Simulation summary

Task: estimate the GFN1-xTB (tight binding) result for WS2 (#187) (at 4.5 GPa).
Answer: computed band-gap energy 1.75 eV
As measured, WS2 (P-6m2) has an optical gap of 2.0 eV (film, 1 layer, photoluminescence).